DFT results

Crystal & Space group & System & expt. & Functional & Result \\
\hline
rhombohedral Cu$_3$TeS$_3$Cl & R3m & - & a = 7.361, c = 10.401 Å (293 K, diffraction) & GGA-PBE & lattice constant a 7.444 Å; lattice constant c 10.36 Å; density 4.509 g/cm³; mean distance to the nearest neighbour 2.338 Å; mean distance from Cu to its 4 nearest neighbours 2.356 Å \\
K2NaGaAs2 & C2/c & Pb substituting for Ga, 1 in 4 & - & r2SCAN meta-GGA & lattice constant a 9.507 Å; lattice constant b 15.00 Å; lattice constant c 6.730 Å; mean distance from the doped site to its 4 nearest neighbours 2.826 Å; change in volume per atom 3.966 % \\
monoclinic Bi$_2$InSbS$_6$ & Cm & - & - & r2SCAN+D3(BJ) & computed band gap 1.3 eV \\
orthorhombic ordered Sn$_{0.5}$Si$_{0.5}$O$_2$ & Pmn2$_1$ & - & - & HSE06 hybrid DFT & computed band gap 3.8 eV \\